According to HSE06 hybrid DFT, nickel germanate (Ni2GeO4) in Fd-3m, No. 227 (at 7.5 GPa) has a calculated band gap of 4.05 eV. According to mBJ, wolframite InTaO4 in P2/c (-1% biaxial strain in the (010) plane) has a calculated band gap of 5.28 eV. At the HSE06 hybrid DFT level, LaNiO2 in R-3m (remark: doubtful: the run may have ended in a false, metastable or unconverged electronic or spin state) shows a calculated band gap of 0.00 eV. According to HSE06 hybrid DFT, Ti4CrN5 in I4/mmm, No. 139 has a calculated band gap of 0.00 eV. According to r2SCAN meta-GGA, Ga2TaPO8 in Cmmm (at 6 GPa) has a calculated band gap of 1.88 eV. At the DFT (PBEsol) level, Cd5BeS3Te3 in Cm, No. 8 (-2.4% biaxial strain in the (001) plane) shows a calculated band gap of 0.68 eV. At the HSE12 level, ordered PbSe0.75Te0.25 in Pmmm, No. 47 shows a calculated band gap of 0.66 eV. At the SCAN0 level, C8H4N2 in P21/c (at 1.5 GPa) shows a calculated band gap of 4.92 eV. At the DFT (PBEsol) level, Mn2AlB2 MAB phase in Cmmm (-1.2% biaxial strain in the (100) plane) shows a calculated band gap of 0.00 eV. When unstrained Mn2AlB2 (Cmmm) is measured, the band gap is 0 eV (metallic, no gap). According to TASK, UCo4Sn in F-43m (+1.5% uniaxial strain along [111]) has a calculated band gap of 0.00 eV. At the HSE06 hybrid DFT level, CdIn4Sb4S in R3m, No. 160 shows a calculated band gap of 0.25 eV. According to r2SCAN meta-GGA, MgPbSnSe3 in P3m1, No. 156 (on the lattice of MgPbSnS3) has a calculated band gap of 0.00 eV. According to WC, Pb4N2BrI in R-3m, No. 166 has a calculated band gap of 0.00 eV. According to MGGAC, HfPdFeGa in I-4m2, No. 119 (+3.6% shear strain between [001] and [110]) has a calculated band gap of 0.00 eV. At the rev-vdW-DF2 level, Ga3As2Sb in Immm, No. 71 (on the lattice of In3As2Sb) shows a calculated band gap of 0.00 eV. At the HSE06 hybrid DFT level, LuAg5 in C2/m, No. 12 shows a calculated band gap of 0.00 eV. According to M08-HX, PbHg3S2Se2 in Fmm2, No. 42 has a calculated band gap of 3.40 eV. At the DD-RSH-CAM level, Ba2GaSbO6 in Fm-3m, No. 225 shows a calculated band gap of 3.07 eV. According to r2SCAN meta-GGA, MnRhP in P-62m, No. 189 has a calculated band gap of 0.00 eV. According to r2SCAN+rVV10, alpha-CV2 (at 10 GPa) has a calculated band gap of 0.00 eV. In experiments on VC0.5 (alloy, orthorhombic, Pbcn) at ambient pressure, the band gap is 0 eV (a metal, no gap). At the DFT (PBEsol) level, Ag2ZnGeSe2Te2 in P1, No. 1 shows a calculated band gap of 0.00 eV. At the WC level, RhCo3 in P-6m2, No. 187 (on the lattice of FeCo3) shows a calculated band gap of 0.00 eV. According to HSE06 hybrid DFT, In3Al5PAs7 in R3m has a calculated band gap of 1.41 eV. According to HSE06 hybrid DFT, CdBe3S3Se in Pmm2 has a calculated band gap of 3.55 eV.